r²SCAN run on La₂FeScSe₆ (space group Fm3̄m, cubic), at 3 GPa finished: density of states within about 0.2 eV of the Fermi level = 0.540 states/eV per atom, spin polarisation near the Fermi level = -88.21 %, largest spin moment on one atom = 0.954 μB
r²SCAN run on LaYAg₃Zn (space group Cm, monoclinic), biaxially strained by +2% in the (100) plane finished: density of states within about 0.2 eV of the Fermi level = 0.711 states/eV per atom, energy relative to the unstrained cell = 4.362 meV/atom, mean in-plane stress, positive in tension = 1.467 GPa
r²SCAN run on Pt₂In (space group P6₃/mmc, hexagonal), at 5 GPa finished: density of states within about 0.2 eV of the Fermi level = 0.257 states/eV per atom
LDA run on Hg₄Cu₃ (space group I4/mmm, tetragonal) finished: density of states within about 0.2 eV of the Fermi level = 0.283 states/eV per atom
rSCAN run on Ti₂FeCo (space group P4/mmm, tetragonal), same cell size and shape as Ti₂FeIr (remark: doubtful) finished: density of states within about 0.2 eV of the Fermi level = 0.567 states/eV per atom, mean Fermi velocity = 3.999 10⁵ m/s, spin polarisation near the Fermi level = 1.17 %, largest spin moment on one atom = 2.160 μB
r²SCAN run on Ti₂NbMn₃ (space group P4/mmm, tetragonal), -2.25% uniaxial strain parallel to [001] (remark: doubtful: the k-mesh, or the interpolation on it, may be too coarse) finished: density of states within about 0.2 eV of the Fermi level = 0.911 states/eV per atom
HISS run on EuPt (space group P6₃/mmc, hexagonal) finished: density of states within about 0.2 eV of the Fermi level = 0.267 states/eV per atom, spin polarisation near the Fermi level = 16.56 %, shear modulus (Hill average) = 26.89 GPa, Young's modulus (Hill average) = 70.62 GPa, elastic constant C11 = 88.45 GPa, elastic constant C12 = 42.90 GPa
r²SCAN run on Nb4Cu3 (space group P6/mmm) finished: density of states within about 0.2 eV of the Fermi level = 0.849 states/eV per atom, shear modulus (Hill average) = 72.71 GPa, Young's modulus (Hill average) = 192.4 GPa, elastic constant C11 = 272.0 GPa, elastic constant C12 = 160.3 GPa, elastic constant C13 = 100.4 GPa
r²SCAN run on VCu₃ (space group Pm3̄m, cubic) finished: density of states within about 0.2 eV of the Fermi level = 0.538 states/eV per atom, mean Fermi velocity = 3.837 10⁵ m/s, spin polarisation near the Fermi level = -8.25 %, elastic constant C11 = 170.1 GPa, elastic constant C12 = 129.2 GPa, elastic constant C44 = 77.89 GPa
PBEsol+SOC run on BaSrCaRuO6 (space group F-43m) (remark: not the ground state) finished: density of states within about 0.2 eV of the Fermi level = 0.486 states/eV per atom, largest spin moment on one atom = 1.157 μB, largest orbital moment on one atom, in size = 0.064 μB
BEEF-vdW run on VMo₈ (space group I4/mmm, tetragonal) finished: density of states within about 0.2 eV of the Fermi level = 0.580 states/eV per atom
r²SCAN run on γ′-Ni₃Al (space group Pm3̄m, cubic), -1.6% uniaxial strain parallel to [111] finished: density of states within about 0.2 eV of the Fermi level = 0.579 states/eV per atom, mean Fermi velocity = 3.156 10⁵ m/s, spin polarisation near the Fermi level = -64.47 %, largest spin moment on one atom = 0.323 μB; vs experiment: unstrained Ni3Al (cubic Cu3Au type (L1_2), Pm-3m): ordered moment 0.075 μB (for Ni, magnetisation)
LAK run on Ca₂HfNb₃Ir₄ (space group C222, orthorhombic), at 6 GPa finished: density of states within about 0.2 eV of the Fermi level = 0.333 states/eV per atom
v2-sregTM run on Np (space group P4/nmm, tetragonal), biaxially strained by +2% in the (001) plane finished: density of states within about 0.2 eV of the Fermi level = 2.344 states/eV per atom, mean Fermi velocity = 1.935 10⁵ m/s
MS2 run on KSnTa₂O₆ (space group Fm3̄m, cubic) finished: density of states within about 0.2 eV of the Fermi level = 0.271 states/eV per atom
v2-sregTM run on Mn₂AlAu (space group P4/mmm, tetragonal), same cell size and shape as Mn₂AlZn finished: density of states within about 0.2 eV of the Fermi level = 0.926 states/eV per atom, mean Fermi velocity = 2.232 10⁵ m/s, spin polarisation near the Fermi level = -61.73 %, largest spin moment on one atom = 2.621 μB
WC run on Zr₆In₂N (space group P4/mmm, tetragonal), +1% uniaxial strain parallel to [110] finished: density of states within about 0.2 eV of the Fermi level = 1.021 states/eV per atom
TASK run on MoSe₂ (space group R3̄m, rhombohedral) finished: density of states within about 0.2 eV of the Fermi level = 0.319 states/eV per atom
LDA run on In₂AlN₂As (space group Cm, monoclinic) finished: density of states within about 0.2 eV of the Fermi level = 0.149 states/eV per atom
LDA run on Sn₂GePb (space group I4̄2d, tetragonal) finished: density of states within about 0.2 eV of the Fermi level = 0.105 states/eV per atom
LAK run on SnCdTeSe (space group P4/mmm, tetragonal), at 3 GPa finished: density of states within about 0.2 eV of the Fermi level = 0.145 states/eV per atom
r2SCAN+D3(BJ) run on Mo₃NbW₂Ag₂ (space group Pmm2, orthorhombic), at 3 GPa finished: density of states within about 0.2 eV of the Fermi level = 0.886 states/eV per atom
PBEsol run on In₂ZnSiO₄ (space group C2/m, monoclinic), biaxially strained by +3% in the (001) plane finished: density of states within about 0.2 eV of the Fermi level = 0.043 states/eV per atom, energy relative to the unstrained cell = 20.30 meV/atom, mean in-plane stress, positive in tension = 8.668 GPa
PBEsol run on ThSi2-type USi₂ finished: density of states within about 0.2 eV of the Fermi level = 1.690 states/eV per atom
PBEsol run on MnP-type VS, +0.8% uniaxial strain parallel to [100] finished: density of states within about 0.2 eV of the Fermi level = 0.905 states/eV per atom, energy relative to the unstrained cell = 0.313 meV/atom, uniaxial stress, positive in tension = 0.959 GPa
r²SCAN run on SrAu₃Ge (space group P4/nmm, tetragonal) finished: density of states within about 0.2 eV of the Fermi level = 0.418 states/eV per atom
PBEsol run on TiRuIr2 (space group P4/mmm) finished: density of states within about 0.2 eV of the Fermi level = 1.017 states/eV per atom, mean Fermi velocity = 4.191 10⁵ m/s, shear modulus (Hill average) = 163.6 GPa, Young's modulus (Hill average) = 417.4 GPa, elastic constant C11 = 443.8 GPa, elastic constant C12 = 250.1 GPa
LDA run on ZrSnMoO₆ (space group Cm, monoclinic) finished: density of states within about 0.2 eV of the Fermi level = 0.231 states/eV per atom, spin polarisation near the Fermi level = 50.38 %, largest spin moment on one atom = 1.454 μB
PBEsol run on Cu₄Ga (space group I4̄2m, tetragonal) finished: density of states within about 0.2 eV of the Fermi level = 0.379 states/eV per atom
PBEsol+SOC run on LaGa₂ (space group P6/mmm, hexagonal) finished: density of states within about 0.2 eV of the Fermi level = 0.588 states/eV per atom, mean Fermi velocity = 4.360 10⁵ m/s
HSE06 run on CoNi₅ (space group P4/mmm, tetragonal), biaxially strained by +1% in the (001) plane finished: density of states within about 0.2 eV of the Fermi level = 0.417 states/eV per atom, spin polarisation near the Fermi level = -54.24 %, largest spin moment on one atom = 2.148 μB
HSE03 run on Bi3AlO (space group Pm-3m) finished: density of states within about 0.2 eV of the Fermi level = 0.601 states/eV per atom